phase III potassium nitrate, +2% strain applied along the [1-100] axis by LDA (remark: doubtful: it relaxed to a cell whose proportions differ from the given one's by over 8%) => calculated energy gap 2.7 eV
titanium dioxide (space group P3_221) by PBEsol => D_calc 2.253 g/cm³, mean NN distance 1.806 Å, lattice parameter a 5.705 Å, cell length c 6.265 Å, shortest Ti–X distance (X any atom) 1.806 Å; vs measured: TiO2 (phase not stated): density = 4.24 g/cm³ (ceramic, true density)
MoS5SeW2 (space group Cm) by MS2 (remark: doubtful: it includes the strain energy of another functional's geometry) => formation enthalpy -0.8 eV atom⁻¹
β-germanium nitride, initialized in the P63/m phase by PBEsol => E − E(P31c) 1.95 meV per atom
delta-tungsten mononitride by PET-OMat-S (machine-learned potential) => softest optical mode frequency at q = 0 (negative if unstable) 324.1 cm^-1
cadmium fluoride, free-standing 2D crystal, uniaxial strain ε_xx = +0.8%, x ∥ shortest lattice vector by r2SCAN (remark: doubtful) => harmonic mean of the directional hole effective masses 1.883 mₑ
AlS6Sr2Ta (space group C2/m) by HSE06@PBE => calculated lowest direct band-gap energy E_dir 1.713 eV
CSi4Sn (space group Cm) by PBEsol (remark: doubtful: it includes the strain energy of another functional's geometry) => formation enthalpy 0.4 eV atom⁻¹
Ca2FeO6Ti (space group P4/mmm) by PET-OMat-S (machine-learned potential) => softest optical mode frequency at q = 0 (negative if unstable) -179.3 cm^-1
YCr6Ge6 (space group P6/mmm), +0.5% uniaxial strain along [0001] by PBEsol => lattice parameter a 5.033 Å, cell length c 8.265 Å, D_calc 7.662 g/cm³, mean NN distance 2.551 Å, minimum first-shell distance around Ge 2.524 Å, distance from Ge to its farthest first-shell neighbor 3.173 Å; vs measured: unstrained YCr6Ge6 (HfFe6Ge6-type, P6/mmm): a = 5.169, c = 8.279 Å (powder X-ray diffraction)
magnesium sulfide (space group P6_3mc), ε_biax = -3% in the (0001) plane by r2SCAN+D4 => average electron effective mass 0.28 mₑ
B2 indium monotelluride by WC => density of electronic states g(E) within roughly 0.2 eV on either side of the Fermi level 0.681 states/eV per atom, Fermi velocity averaged over the Fermi surface 7.134 10⁵ m/s
ordered Si0.5Ge0.5 (space group P3m1) by HSE06 => calculated energy gap 1.1 eV; vs measured: Si0.5Ge0.5 (alloy, amorphous): optical gap = 1.45 eV (film, hydrogenated a-Si,Ge:H, about 50 at.% Ge, glow discharge, Tauc plot)
AuCdGe8 (space group Cmmm) by PBEsol (remark: doubtful) => density of electronic states g(E) within roughly 0.2 eV on either side of the Fermi level 0.357 states/eV per atom
InGa2AlSe6 (space group R3), -1% uniaxial strain along [0001] by LDA => mean atomic volume 21 Å3/atom
Co4CuP8Y4 (space group Amm2) by PBE => formation enthalpy -0.9 eV atom⁻¹
Ge5Si (space group P3m1), ε_biax = +2% in the (0001) plane by GFN1-xTB (tight binding) => softest optical mode frequency at q = 0 (negative if unstable) 49.85 cm^-1
CuAu-ordered GaP0.5As0.5 (space group P-4m2), +0.5% strain applied along the [001] axis by HSE06@PBE => calculated energy gap 1.8 eV; vs measured: unstrained GaP0.5As0.5 (alloy, F-43m): band gap = 2.0 eV (300 K)
Mg2YSbO2 (space group I4/mmm), at 4 GPa by PBE => density of electronic states g(E) within roughly 0.2 eV on either side of the Fermi level 0.025 states/eV per atom
CaHgLi4Sn2 (space group R-3m) by MACE-MPA-0 (machine-learned potential) => K_0 28 GPa
cubic perovskite BaNbO3 (space group Pm-3m) by MACE-MPA-0 (machine-learned potential) => longitudinal wave speed c_L in a polycrystal 6.240 km s⁻¹, transverse sound velocity v_t of the polycrystalline aggregate 3.326 km s⁻¹, elastic-constant Debye temperature T_D 455.8 K
Ge4Ni7PdSi4 (space group Pm), ε_biax = +2.25% in the (001) plane by PBE => distance from Si to its farthest first-shell neighbor 2.686 Å, out-of-plane strain normal to (001) -2.477 %
Al6CuNi4Pt (space group Pm), under uniaxial strain of +1.5% in the [010] direction, other dimensions fixed by r2SCAN => calculated energy gap 0.0 eV
HfN3Ru2 (space group P-3m1) by PBE+rVV10L => mean atomic volume 10 Å3/atom